Simulation summary

rSCAN gives cubic perovskite SrNbO3 (space group Pm-3m) (+1.5% biaxial strain in the (110) plane) a D(E) averaged from about 0.2 eV below to about 0.2 eV above EF of 0.254 states/eV per atom.
PET-OMAD-S (machine-learned potential) gives the Au-Sn compound Au2Sn (space group P6_3/mmc) a formation energy per atom of -0.04 eV/atom.
B3LYP gives the lead scandium niobium oxide Pb2ScNbO6 (space group P4/mmm) a theoretical smallest direct gap of 2.879 eV. Measurements on Pb2ScNbO6 (alloy, Pm-3m) find a band gap of 3.2 eV (optical absorption edge).
PBEsol predicts that a sheet of cadmium tin oxide CdSn3O4 (remark: doubtful) has an E_vac − E_CBM of 2.69 eV.
PBE gives the Pb-Bi compound PbBi (space group C2/m) (+1.6% biaxial strain parallel to (001), zero out-of-plane strain) a D(E) averaged from about 0.2 eV below to about 0.2 eV above EF of 0.556 states/eV per atom, a ΔE vs. the undeformed cell of 4.403 meV atom⁻¹ and an average of the two in-plane principal stresses (tension taken as positive) of 1.192 GPa.
SevenNet-0 (machine-learned potential) gives antifluorite Mg2Sn an isotropic shear modulus μ (Hill approximation) of 15.05 GPa, an E_Hill of 39.78 GPa, a c11 of 53.38 GPa, a c12 of 29.03 GPa, a c44 of 17.35 GPa and a Poisson's ratio from the Hill-averaged bulk and shear moduli of 0.322. As measured, it has a shear modulus of 34.2 GPa (Voigt average from measured stiffnesses), a C11 of 82.4 GPa (sound velocities), a C12 of 20.8 GPa (300 K) and a C44 of 36.6 GPa (sound velocities).
PBEsol predicts that the cobalt nickel silicide CoNiSi4 (space group I4_1/amd) has a formation energy per atom of -0.56 eV/atom.
PW91 gives OsSbSe (space group P2_1/c) (+2.4% biaxial strain parallel to (001)) (remark: doubtful) a hole conductivity effective mass (directional harmonic mean) of 1.096 m₀.